Computed values

compound; symmetry; case; method; remark; result; expt.
BN; P-6m2, No. 187; 2D sheet, 1 layer; r2SCAN+rVV10; -; "mean distance to the nearest neighbour 1.443 Å; height between the outermost atoms 0.000 Å; lattice constant a 2.500 Å"; -
rock-salt RbF; -; (001) surface, 5.7 Å film; PBE; -; "mean distance to the nearest neighbour 2.773 Å; distance between the film's outermost nuclei 2.862 Å; shortest distance between two atoms 2.773 Å"; -
LiI; Fm-3m; (001) surface, 8.9 Å film; LDA; -; electron affinity 2.07 eV; LiI (Fm-3m): electron affinity 1.4 eV
SnTiS2Se2; Cm, No. 8; 2D sheet, 1 layer; PBE+D3(BJ); -; cleavage energy 0.38 J/m²; -
AlCuPt2; Pmmm, No. 47; neutral Cu vacancy (V_Cu), under +1% of biaxial strain in the (100) plane ({110} on the underlying tetragonal axes), 32-atom cell; PBE; -; "mean outward shift of the defect site's first shell of neighbours -0.034 Å; largest shift of a host atom 0.057 Å"; -
L12 FePd3; Pm-3m, No. 221; -; PBE; -; "density of states within about 0.2 eV of the Fermi level 0.761 states/eV per atom; spin polarisation near the Fermi level -47.54 %; largest spin moment on one atom 3.370 μB"; ordered moment 3 μB (Cu3Au (L1_2) type, ordered, for Fe, extrapolated to 0 K, neutron diffraction and magnetization)
B2 AuMg; Pm-3m, No. 221; -; PBE+D4; -; density of states within about 0.4 eV of the Fermi level 0.270 states/eV per atom; -
CdKCl3; Pnma, No. 62; (010) surface, 8.1 Å film; PBE; -; "mean distance to the nearest neighbour 2.613 Å; distance between the film's outermost nuclei 7.356 Å; shortest distance between two atoms 2.416 Å"; -
Zn3MgCd2O6; P1, No. 1; -; HSE06@PBE; -; calculated band gap 2.09 eV; -
CrOCl; -; 2D sheet; PBE+U; -; ionization potential 6.45 eV; -
fcc Co; -; -; PBE; -; "density of states within about 0.4 eV of the Fermi level 1.147 states/eV per atom; spin polarisation near the Fermi level -68.72 %; shear modulus (Hill average) 99.21 GPa; Young's modulus (Hill average) 256.2 GPa; elastic constant C11 283.7 GPa; elastic constant C12 164.6 GPa"; "Young's modulus 199.7 GPa (β (fcc), 298 K), C11 225 GPa (298 K), C12 160 GPa (298 K); Co (P63/mmc): shear modulus 80 GPa (298 K)"
Ga3Al2As5; Imm2; (100) surface, 8.1 Å film; PBEsol+D3(BJ); -; ionization potential 5.15 eV; -
HgBa; Pm-3m, No. 221; neutral Ba vacancy (V_Ba), 32-atom cell; vdW-DF2; -; density of states within about 0.4 eV of the Fermi level 0.737 states/eV per atom; -
sphalerite-type CdSe; -; (110) surface, 6.5 Å film; PET-MAD-S 1.6 (machine-learned potential); -; surface energy 0.40 J/m²; -
LuKF4; R-3m, No. 166; -; HSE06@PBE; -; calculated band gap 9.38 eV; -
TaNb3N4; P-6m2; -; PBE; -; "lattice constant a 2.957 Å; lattice constant c 11.54 Å"; -
θ-TaN; P-6m2; (11-20) surface, 4.4 Å film; PBEsol; -; work function 4.21 eV; TaN (phase not stated): work function 4.3 eV (film, approximate, gate metal)
AlInPSb; R3m, No. 160; (11-20) surface, 8.5 Å film; r2SCAN; -; ionization potential 5.31 eV; -
Si2C3; R-3m, No. 166; B substitutional on C (B_C) (next to 4 Si), 16.7% B; RPBE; doubtful; "net spin moment of the cell 0.206 μB; largest spin moment on one atom 0.068 μB"; -
AlGa3N4; Cm, No. 8; (010) surface, 6.4 Å film; WC; doubtful: it includes the strain energy of another functional's geometry; surface energy 2.02 J/m²; -
ZnCdCl4; P2/m, No. 10; 2D sheet, 2 layers; PBE+D3(BJ); -; electron affinity 3.93 eV; -
W4Se7Te; Cm, No. 8; -; r2SCAN; -; "calculated widest gap near the Fermi level 0.946 eV; calculated gap between filled and empty levels 0.946 eV"; -
orthorhombic Cu3LaBa2O7; -; neutral O vacancy (V_O) (site 2 of 4), 26-atom cell, from the pure elements; PBE; -; defect formation energy 0.83 eV; -
MoWSSe3; P3m1, No. 156; neutral Mo self-interstitial (Mo_i), 24-atom cell, from the pure elements; PET-OMat-S (machine-learned potential); doubtful: it includes the strain energy of another functional's geometry; defect formation energy 2.27 eV; -
PbSiGe2; P-4m2, No. 115; neutral F at an interstitial site (F_i), 32-atom cell; PBE; -; density of states within about 0.4 eV of the Fermi level 0.167 states/eV per atom; -
AgCuClBr; P3m1; -; LDA; -; calculated band gap 0.27 eV; -
CrN; P-6m2, No. 187; (11-20) surface, 5.4 Å film; r2SCAN+rVV10; -; density of states within about 0.2 eV of the Fermi level 0.730 states/eV per atom; -
MoWRe2Te8; Pm, No. 6; -; PBE+D3(BJ); -; density of states within about 0.4 eV of the Fermi level 0.406 states/eV per atom; -
Co2CaAs2; I4/mmm, No. 139; neutral As vacancy (V_As), 25-atom cell, from the pure elements; SevenNet-0 (machine-learned potential); -; defect formation energy 2.20 eV; -
NiCoSi2; Pmc2_1, No. 26; neutral Si vacancy (V_Si) (next to 4 Co, 2 Ni and 2 Si), 32-atom cell; PBEsol; -; density of states within about 0.4 eV of the Fermi level 0.437 states/eV per atom; -
6R-CaSi2; R-3m, No. 166; (11-20) surface, 3.9 Å film; PBEsol; -; work function 3.64 eV; -
MnP-type IrSi; Pnma, No. 62; -; LDA; -; density of states within about 0.2 eV of the Fermi level 0.372 states/eV per atom; -